Calculated properties

Task: estimate the PET-MAD-S 1.6 (machine-learned potential) result for Cl1 Cs2 P1 Rb2 (space group R-3m).
Answer: shear modulus (VRH average) 5.84 GPa, VRH-averaged elastic modulus E 14.90 GPa, C11 20.26 GPa, C12 7.94 GPa, C13 7.45 GPa and C33 14.91 GPa

Task: estimate the SevenNet-0 (machine-learned potential) result for HfW2VN2 (space group P4mm).
Answer: shear modulus (VRH average) 92.53 GPa, VRH-averaged elastic modulus E 251.4 GPa, C11 394.0 GPa, C12 274.8 GPa, C13 206.6 GPa and C33 506.9 GPa

Q: What does r²SCAN give for As1 Ru1 Sb1 (space group Pmn2_1)?
A: The shear modulus (VRH average) is 100.0 GPa, the VRH-averaged elastic modulus E is 243.4 GPa, the Poisson's ratio νH in the Hill approximation is 0.216, the aggregate compressional wave velocity VP is 5.666 km/s and the transverse elastic wave velocity in the polycrystal is 3.409 km/s.

Task: estimate the PBEsol result for ordered HgS0.5Se0.5 (space group Pmc2_1) (remark: doubtful).
Answer: shear modulus (VRH average) 13.99 GPa, VRH-averaged elastic modulus E 38.68 GPa, Poisson's ratio νH in the Hill approximation 0.383, aggregate compressional wave velocity VP 3.072 km/s, transverse elastic wave velocity in the polycrystal 1.339 km/s and Debye temperature ΘD from the average sound velocity 149.6 K

Task: estimate the SevenNet-0 (machine-learned potential) result for titanium tantalum niobium oxide (TiTaNbO6) (space group C2/m).
Answer: shear modulus (VRH average) 70.22 GPa, VRH-averaged elastic modulus E 188.4 GPa, Poisson's ratio νH in the Hill approximation 0.341, aggregate compressional wave velocity VP 6.685 km/s, transverse elastic wave velocity in the polycrystal 3.280 km/s and Debye temperature ΘD from the average sound velocity 481.6 K

When Nb0.5Zr0.5 (alloy, bcc, Im-3m) is measured, the Debye temperature is 238 K (calorimetric).
Q: What does MACE-MPA-0 (machine-learned potential) give for the Zr-Nb compound ZrNb (space group Cmmm)?
A: The shear modulus (VRH average) is 21.53 GPa, the VRH-averaged elastic modulus E is 60.70 GPa, the Poisson's ratio νH in the Hill approximation is 0.410, the aggregate compressional wave velocity VP is 4.344 km/s, the transverse elastic wave velocity in the polycrystal is 1.699 km/s and the Debye temperature ΘD from the average sound velocity is 209.5 K.

Task: estimate the PET-MAD-S 1.6 (machine-learned potential) result for In2GaSb2Bi (space group Cm).
Answer: shear modulus (VRH average) 22.30 GPa, VRH-averaged elastic modulus E 56.48 GPa, Poisson's ratio νH in the Hill approximation 0.266, aggregate compressional wave velocity VP 3.379 km/s, transverse elastic wave velocity in the polycrystal 1.907 km/s and Debye temperature ΘD from the average sound velocity 195.1 K

Task: estimate the PET-MAD-S 1.6 (machine-learned potential) result for cadmium lead phosphide (Cd2PbP2) (space group P-4m2) (in the Mg2PbP2 lattice).
Answer: shear modulus (VRH average) 14.83 GPa, VRH-averaged elastic modulus E 41.73 GPa, C11 117.5 GPa, C12 58.94 GPa, C13 50.53 GPa and C33 118.5 GPa

Task: estimate the PBE result for ordered HgSe0.5Te0.5 (space group P-4m2) (remark: doubtful).
Answer: shear modulus (VRH average) 11.15 GPa, VRH-averaged elastic modulus E 30.44 GPa, C11 57.73 GPa, C12 22.84 GPa, C13 32.65 GPa and C33 46.65 GPa

Q: What does SevenNet-0 (machine-learned potential) give for ordered AlAs0.5Sb0.5 (space group Ima2)?
A: The shear modulus (VRH average) is 22.05 GPa, the VRH-averaged elastic modulus E is 58.42 GPa, the highest zone-center phonon frequency of the computed cell is 325.3 cm⁻¹ and the ΔE relative to the P-4m2 configuration is 3.886 meV atom⁻¹.

Q: What does SevenNet-0 (machine-learned potential) give for As1 In6 P5 (space group C222)?
A: The shear modulus (VRH average) is 27.58 GPa, the VRH-averaged elastic modulus E is 71.02 GPa, the Poisson's ratio νH in the Hill approximation is 0.288, the Vickers hardness (empirical model) is 4.165 GPa, the aggregate compressional wave velocity VP is 4.415 km/s and the transverse elastic wave velocity in the polycrystal is 2.411 km/s.

Experiment gives InN (P63mc) a C12 of 104 GPa (298 K). Experiment gives InN (P63mc) a C11 of 225 GPa (film, grazing-incidence inelastic x-ray scattering), a C13 of 108 GPa (film, grazing-incidence inelastic x-ray scattering) and a C33 of 265 GPa (film, grazing-incidence inelastic x-ray scattering).
Task: estimate the r²SCAN result for wurtzite InN (space group P63mc).
Answer: shear modulus (VRH average) 56.92 GPa, VRH-averaged elastic modulus E 150.1 GPa, C11 221.6 GPa, C12 108.3 GPa, C13 88.66 GPa and C33 226.6 GPa